formula & space group & case & experimental value & theory & result \\
\hline
Ag2BaTe2 & I4/mmm, No. 139 & ISPIN = 1 & - & r2SCAN+rVV10 & D_calc 7.02 g cm⁻³; cohesive energy 3.60 eV/atom \\
cesium triiodide & Pnma, No. 62 & - & band gap 1.79 eV (single crystal) & HSE06 hybrid DFT & theoretical Eg (direct) 2.76 eV \\
Cs3Cl4 & P4/mmm, No. 123 & - & - & GGA-PBE & E_f -1.7 eV/atom \\
NaAlSi3O8 & P-4, No. 81 & - & NaAlSi3O8 (low albite, P-1): formation enthalpy -3922 kJ/mol (298 K) & r2SCAN meta-GGA & E_f -3.0 eV/atom \\
Ca4MnS5 & R-3m, No. 166 & - & - & r2SCAN+rVV10 & largest atomic magnetic moment 4.45 Bohr magnetons; spontaneous magnetization 0.00 T; energy of the lowest non-ferromagnetic order relative to the ferromagnetic state -3 meV per magnetic atom \\
Li4NiFe3O8 & C2, No. 5 & - & - & r2SCAN meta-GGA & theoretical electronic band gap 0.7 eV \\
nickel trifluoride & R-3, No. 148 & double counting: following, kelvin: 600 & - & PBEsol+DMFT at 600 K with no U on the anions & spectral weight on magnetic ions normalised to the total at the poorer edge of the DMFT energy gap, assigned 0 if there is no gap or a broad band sets it 5 % \\
BaLaFeTiO6 & F-43m, No. 216 & - & - & r2SCAN+U & net spin moment 0.0 μB/atom \\
RbKO & P4/nmm & gap: HSE06, wavelength: 589, thickness: 500 & - & r2SCAN with independent particles and HSE06's gap, where absorption reaches 1 per μm & absorption onset (α = 1 μm⁻¹) 3.65 eV \\
Li4ZrO4 & P-43m & - & - & r2SCANh & cell volume per atom 10 Å^3/atom \\
CsFeO2 & I-42d & - & - & r2SCAN+U fit to orders, Monte Carlo & T_N (fit to magnetic configurations) 846 K \\
KGeBr3 & P213 & - & - & PET-MAD, harmonic (on a structure that the potential relaxed and DFT didn't) & lowest Γ-point optical phonon frequency from a machine-learned potential (negative if imaginary) 20 cm⁻¹; maximum phonon frequency at Γ from a machine-learned interatomic potential (no NAC) 220 cm⁻¹; lowest vibrational wavenumber among modes that double the unit cell (machine-learned force field, negative when imaginary) 11 cm⁻¹; largest imaginary phonon frequency from a machine-learning potential (given as negative, 0 if none) 0 cm⁻¹; phonon ω_max (MLIP) 225 cm⁻¹; ⟨ωph⟩ (ML potential) 92 cm⁻¹ \\
GdYF6 & P-3, No. 147 & - & - & r2SCAN meta-GGA & E_f -4.4 eV/atom \\
nickel dioxide & Pnnm, No. 58 & - & - & r2SCAN meta-GGA & cell volume per atom 9 Å^3/atom \\
Sb2Se2S & R-3m, No. 166 & - & - & r2SCAN+rVV10 & cell volume per atom 26 Å^3/atom \\
beryllium carbonate & P4122, No. 91 & - & - & PBE0 & theoretical Eg (direct) 9.07 eV; D_calc 2.26 g cm⁻³ \\